PBEsol+SOC gives Ba2CoIr3As4 (C222) a net moment of 0.07 μB/atom.
r2SCAN+rVV10 gives defect chalcopyrite Ga2MnS4 ((001) biaxial strain, ε = +3%) a net moment of 0.71 μB/atom.
GGA-PBEsol predicts that trigonal Zr2VS3Se3 (P3m1) has a net moment of 0.12 μB/atom.
HSEsol gives tetragonal Ni2VSi2 (I4/mmm) a net moment of 0.21 μB/atom.
MS1 gives orthorhombic Pt3CoO6 (Cmmm) (remark: not the ground state) a net moment of 0.30 μB/atom.
r²SCAN predicts that rhombohedral Mn3Hg2S2Te3 (R3m) (remark: not the ground state) has a net moment of 1.50 μB/atom.
r2SCAN+rVV10 predicts that tetragonal GaMn2V (I4/mmm) (remark: doubtful) has a net moment of 1.11 μB/atom. Measurements on GaMn2V (Fm-3m) find a saturation moment per atom of 0.45 μB (polycrystal, 5 K, SQUID VSM magnetisation).
GGA-PBEsol gives RuPt3Ni2 (P3m1) (on the lattice of RuCo3Ni2) a net moment of 0.20 μB/atom.
B1WC predicts that trigonal Mn3Mg3Se4Te2 (P3m1) ((0001) biaxial strain, ε = +3%) (remark: not the ground state) has a net moment of 1.25 μB/atom.
MS-B86bl predicts that tetragonal NiPt4 (I4/m) has a net moment of 0.33 μB/atom.
r²SCAN gives V3Mn2Fe (P4/mmm) (remark: doubtful) a net moment of 0.19 μB/atom.
optB88-vdW+SOC predicts that rhombohedral FeMnLa2O6 (R-3) has a net moment of 0.70 μB/atom.
GGA-PBEsol predicts that cubic Ni2ZrSc (Fm-3m) (in the unit cell of ScZrRu2) has a net moment of 0.00 μB/atom.
HISS gives orthorhombic Zn3Fe3Ru2OsTa3 (Imm2) a net moment of 0.35 μB/atom.
HISS gives HfVSi2O7 (C2) (at 1.5 GPa) a net moment of 0.27 μB/atom.
HISS gives trigonal PtVS3Te (P3m1) a net moment of 0.22 μB/atom.
HSEsol predicts that tetragonal MnSb2 (I4/mcm) has a net moment of 1.25 μB/atom.
r2SCAN+rVV10 gives rhombohedral NiF3 (R-3c) a net moment of 0.25 μB/atom.
PBEsol+SOC gives cubic InNi3 (Pm-3m) a net moment of 0.18 μB/atom.
r2SCAN+SOC gives L21 AlCo2Mn a net moment of 1.04 μB/atom. When AlCo2Mn (Fm-3m) is measured, the saturation moment per atom is 0.99 μB (polycrystal, 5 K, SQUID magnetometry).
HSE12 predicts that Co3Zn (P-6m2) has a net moment of 1.41 μB/atom.
AM05 predicts that hexagonal SnFe3 ([11-20], [0001] shear strain component = +5.4%) has a net moment of 1.76 μB/atom. As measured, SnFe3 (P63/mmc) has a net moment of 1.7 μB/atom (at 2 K, by SQUID magnetometry, on a single crystal).
rVV10+SOC predicts that monoclinic AgCuBr2Cl2 (C2) (remark: not the ground state) has a net moment of 0.06 μB/atom.
AM05+SOC gives orthorhombic CoYSi2 (Cmcm) (in the unit cell of LaCoSi2) a net moment of 0.11 μB/atom.
r²SCAN gives CuPtF6 (R-3) (+2% uniaxial strain along [0001], other dimensions held) a net moment of 0.12 μB/atom.
HISS predicts that rhombohedral CrZnF6 (R-3) (+1.2% [0001] uniaxial strain) has a net moment of 0.25 μB/atom.
HSE gives double perovskite HoBa2SbO6 (remark: not the ground state) a net moment of 0.40 μB/atom.
TM gives orthorhombic SnFe5 (Cmmm) a net moment of 2.07 μB/atom.
GGA-PBEsol gives tetragonal VHfCo2 (P4/mmm) a net moment of 0.74 μB/atom.
WC gives orthorhombic FeB (Cmcm) ((001) biaxial strain, ε = -1.2%) a net moment of 0.69 μB/atom. Experiment gives unstrained FeB (Pnma) a saturation moment per atom of 0.549 μB (powder, magnetometry).
GGA-PBEsol gives LiFeCl6 (P-1) (on the lattice of LiRuCl6) a net moment of 0.00 μB/atom.
DFT-LDA gives orthorhombic AuPtRuV (Pmmm) a net moment of 0.11 μB/atom.